1. HfTa2W3C6 (No. 123): HSE06 hybrid DFT DOS near EF (about ±0.4 eV) 0.309 states/eV per atom
2. Sc4TiO4 (I4/m), on the lattice of Sc4TiN4: DFT (PBEsol) intrinsic resistivity at 300 K 72.0 μΩ·cm
3. cubic BaF2: GW (G₀W₀@r2SCAN) calculated Eg^dir 9.949 eV; vs observed: smallest direct gap 11.0 eV (far-UV reflectance)
4. Zn5SeTe4 (No. 44): PBEsol+D3(BJ) mean atomic volume 26.8 Å3/atom
5. Y2Cl2I3Br (No. 1): HSE06+D3 mean atomic volume 40.6 Å3/atom
6. Pb2GeSi (No. 24): vdW-DF-C09 DOS near EF (about ±0.4 eV) 0.219 states/eV per atom
7. KAg2PO3S (No. 8): r2SCAN meta-GGA harmonic average of the effective mass of holes over crystal directions 1.574 m₀
8. LaAgSi (No. 119): HSE06 hybrid DFT DOS near EF (about ±0.2 eV) 0.526 states/eV per atom
9. Sr2GaNbO6 (No. 225): optB88-vdW formation energy from the elements -3.05 eV per atom
10. CdZn3Se3Te (No. 8), ε_[001] = -3%, uniaxial: HSE06 hybrid DFT first-shell Te bond distance (max.) 2.733 Å, mean transverse strain ε_trans 0.894 %
11. Zn2GaNO2 (No. 36): r2SCAN+rVV10 (remark: doubtful: it includes the strain energy of another functional's geometry) formation energy from the elements -1.36 eV per atom
12. LaMnSi2 (No. 63): DFT (PBEsol) DOS near EF (about ±0.2 eV) 0.444 states/eV per atom, near-EF spin polarization -20.51 %, largest local spin magnetic moment μ_spin 1.827 Bohr magnetons; vs observed: ordered moment 2.07 μB (TbFeSi2 type, for Mn, neutron diffraction)